formula & symmetry & case & theory & remark & computed direct gap E$_{g}$,dir [eV] & experiment \\
\hline
(11$\bar{2}$0) In$_{2}$Al$_{3}$AsSb$_{4}$ surface & R3m & 8.9 Å slab & PBE & - & 1.147 & - \\
(110) cubic SrF$_{2}$ surface & - & 4.1 Å slab & r2SCAN & - & 6.631 & - \\
CdZnTe2 & R3m & (11-20) surface, 9.0 Å film & PBEsol+D3(BJ) & - & 1.466 & - \\
(11$\bar{2}$0) ScGaN$_{2}$ surface & P3m1 & 8.5 Å slab & HSE06 & - & 2.815 & - \\
wurtzite CdTe & P6$_{3}$mc & - & HSE06@PBE & - & 1.290 & CdTe (P63mc): band gap = 1.47 eV (film, UV-Vis absorption) \\
(11$\bar{2}$0) Cd$_{2}$Hg$_{2}$SeTe$_{3}$ surface & R3m & 6.9 Å slab & PBE+D3(BJ) & - & 1.143 & - \\
(100) CsLiTeO$_{4}$ surface & I$\bar{4}$ & 6.0 Å slab & HSE06@PBE & - & 4.925 & - \\
ilmenite LiNbO$_{3}$ & - & - & HSE06@PBE & - & 5.927 & LiNbO3 (R3c): smallest direct gap = 4.3 eV (single crystal, 298 K, direct transition) \\
(10$\bar{1}$0) wurtzite SiGe surface & P6$_{3}$mc & H-terminated 10.2 Å slab & HSE06@PBE & doubtful: the k-mesh, or the interpolation on it, may be too coarse & 1.469 & - \\
LaSO & Cmce & (110) surface, 5.4 Å film & PBE+D3(BJ) & - & 2.171 & - \\
(10$\bar{1}$1) C surface & R$\bar{3}$ & H-terminated 13.4 Å slab & HSE06@PBE & - & 4.978 & bulk C (diamond, Fd-3m): smallest direct gap = 7.35 eV \\
(100) MgHg$_{3}$ZnTe$_{5}$ surface & Imm2 & 4.5 Å slab & r2SCAN & - & 1.805 & - \\
3R-WS2 & R3m & sheet, 2 layers & r2SCAN & - & 1.911 & bulk WS2 (3R, R3m): smallest direct gap = 2.06 eV (77 K, A exciton transition energy, exciton binding not added) \\
In$_{3}$GaSe$_{3}$S & Cm & - & HSEsol & - & 1.154 & - \\
(11$\bar{2}$0) GaAl$_{2}$As$_{3}$ surface & P3m1 & 8.0 Å slab & PBE0@PBE & - & 2.797 & - \\
ordered Mg0.5Cd0.5Cl2 & C2/m & two-dimensional structure, 1-layer-thick film & PBE+D3 & - & 4.271 & - \\
hexagonal MoTe$_{2}$ & - & 2D sheet, 4L & HSE06@PBE & - & 1.557 & bulk MoTe2 (P63/mmc): smallest direct gap = 1.03 eV (room-temperature photoluminescence) \\
monoclinic ZrO$_{2}$ & P2$_{1}$/c & - & PBE0@PBE & - & 6.449 & smallest direct gap = 5.3 eV (monoclinic, electron energy loss spectroscopy) \\
InGaSe$_{2}$ & P$\bar{3}$m1 & 2D sheet, 2L & PBEsol+D3(BJ) & - & 1.067 & - \\
TlBiSeTe & R3m & - & PBE & - & 0.229 & - \\
AsPTe$_{3}$ & C2/m & 2D sheet, 2L & HSE06@PBE & - & 0.896 & - \\
Sb$_{4}$S$_{3}$Te$_{3}$ & Cm & 2D sheet, 2L & HSE06@PBE & - & 0.676 & - \\
HfTiO$_{4}$ & I$\bar{4}$m2 & - & PBE+U & - & 2.964 & - \\
(001) BaCO$_{3}$ surface & Pnma & 4.4 Å slab & PBE+D3(BJ) & - & 3.512 & - \\
(11$\bar{2}$0) Ga$_{2}$AlP$_{3}$ surface & P3m1 & 7.8 Å slab & LDA & - & 1.509 & - \\
(100) tetragonal InTe surface & - & 8.6 Å slab & HSEsol & - & 1.074 & bulk InTe (tetragonal TlSe-type, I4/mcm): band gap = 0.4 eV (77 K, scanning tunnelling spectroscopy) \\
(100) CdZn$_{4}$Se$_{5}$ surface & I$\bar{4}$m2 & 4.1 Å slab & LDA & - & 2.123 & Cd0.2Zn0.8Se (alloy, zincblende, F-43m): band gap = 2.37 eV (film, 300 K, spectroscopic ellipsometry) \\
Rb2SiBrI5 & I4mm & (100) surface, 11.8 Å film & PBEsol & - & 0.356 & - \\
(110) CsKO surface & F$\bar{4}$3m & 11.7 Å slab & PBE+D3(BJ) & - & 1.037 & - \\
(010) Sc$_{3}$Al$_{2}$N$_{5}$ surface & Immm & 4.4 Å slab & PBE & - & 1.245 & - \\
(110) AgO$_{4}$I surface & I$\bar{4}$2m & 11.1 Å slab & HSE06@PBE & - & 2.486 & - \\
InS & R3m & 2D sheet, 4L & LDA & - & 0.850 & bulk InS (β, orthorhombic): smallest direct gap = 2.58 eV \\